First-principles data

At the PBE+U level, GdFe4Al [No. 191] shows an energy of formation of -0.2 eV/atom.
According to DFT (r2SCAN), ordered Ta0.5Nb0.5P [No. 44] ((001) biaxial strain, ε = +1%) has an energy relative to the unstrained cell of 3.941 meV/atom and a mean in-plane stress, positive in tension of 3.993 GPa.
According to PBE+D3(BJ), ordered In0.75Ga0.25Se0.5S0.5 [No. 156] has a hole mass (harmonic mean over directions) of 0.197 m_e, a shear modulus (Hill average) of 16.10 GPa, a Young's modulus (Hill average) of 40.77 GPa, an elastic constant C11 of 74.27 GPa and an elastic constant C12 of 23.09 GPa.
At the SevenNet-0 (machine-learned potential) level, Co2B [I4/mcm] (+2% biaxial strain in the (001) plane) shows an energy relative to the unstrained cell of 7.120 meV/atom and a mean in-plane stress, positive in tension of 6.090 GPa.
At the PBE+D3 level, 4H-SiC (input structure in space group P63mc) (remark: doubtful: it includes the strain energy of another functional's geometry) shows an energy relative to the R3m structure of -0.66 meV/atom.
At the DFT (LDA) level, SnGeO2S2 [Cmmm] shows a volume of 15 Å³/atom.
According to PBE+D3(BJ), MoSTe [No. 160] has a volume of 20 Å³/atom.
At the hybrid DFT (HSE06) level, Al3BN4 [No. 6] shows a calculated smallest direct gap of 5.512 eV.
According to SCAN, VTiCN [No. 160] (+2% [1-100] uniaxial strain) has a density of states within about 0.2 eV of the Fermi level of 0.410 states/eV per atom and a mean Fermi velocity of 4.445 10⁵ m/s.
According to vdW-DF-cx, Ge2SiC [Cm] (+3% uniaxial strain along [001]) has a density of states within about 0.2 eV of the Fermi level of 0.093 states/eV per atom.
At the optB86b-vdW level, ordered AlP0.5As0.5 [No. 115] ((001) biaxial strain, ε = +1.2%) shows a volume of 22 Å³/atom.
According to SCAN, HfTaC2 [P2/m] (P2/m order) (remark: doubtful: it includes the strain energy of another functional's geometry) has an energy of formation of -0.9 eV/atom.
At the DFT (r2SCAN) level, A15 V3Pb [Pm-3n] shows a density of states within about 0.2 eV of the Fermi level of 1.138 states/eV per atom.
At the vdW-DF-C09 level, PbSi3 [No. 156] shows a density of states within about 0.2 eV of the Fermi level of 0.183 states/eV per atom and a mean Fermi velocity of 3.928 10⁵ m/s.
According to rev-vdW-DF2, WSnS2Se2 [No. 156] has a volume of 22 Å³/atom.
At the DFT (PBEsol) level, antifluorite Mg2Ge [Fm-3m] shows a volume of 21 Å³/atom.
At the DFT (PBE) level, PbSi3CGe3 [No. 160] shows a density of states within about 0.2 eV of the Fermi level of 0.288 states/eV per atom.
According to PBE+D3(BJ), ordered Hf0.5Zr0.5Br2Cl2 [No. 3] has a calculated smallest direct gap of 2.941 eV.
According to DFT (PBEsol), HfSnTe4 [No. 115] has a density of states within about 0.2 eV of the Fermi level of 0.526 states/eV per atom.
According to DFT (LDA), RuCoNiSi6 [P3m1] (+0.75% biaxial strain in the (0001) plane) (remark: doubtful) has a strain normal to the (0001) plane of -0.540 %.
According to hybrid DFT (HSE06), hydrophilite (CaCl2) ((100) biaxial strain, ε = +1%) has a calculated smallest direct gap of 7.115 eV. Experimentally, unstrained CaCl2 (Pnnm) has a band gap of 10.5 eV (single crystal, XPS and quantum yield).
At the DFT (r2SCAN) level, BaAl4 [No. 139] (pressurized to 2 GPa) shows a lattice constant a of 4.500 Å, a lattice constant c of 11.23 Å, a density of 3.580 g/cm³, a mean distance to the nearest neighbour of 2.835 Å, a shortest distance from Ba to its first shell of neighbours of 3.451 Å and a longest distance from Ba to its first shell of neighbours of 3.599 Å. In the lab, BaAl4 (I4/mmm) at ambient pressure shows a density of 3.54 g/cm³ (X-ray density). In the lab, BaAl4 (body-centred tetragonal BaAl4 type, I4/mmm) at ambient pressure shows a = 4.566, c = 11.278 Å.
According to DFT (PBE), a 2D sheet of ZrSSe (in the unit cell of SnSSe) has a calculated band gap of 0.9 eV.
At the DFT (PBE) level, a sheet of SnPtS3Se (+6% uniaxial strain along a shortest lattice vector, other dimensions held) shows an energy relative to the unstrained cell of 30.75 meV/atom and a uniaxial stress, positive in tension of 4.114 N/m.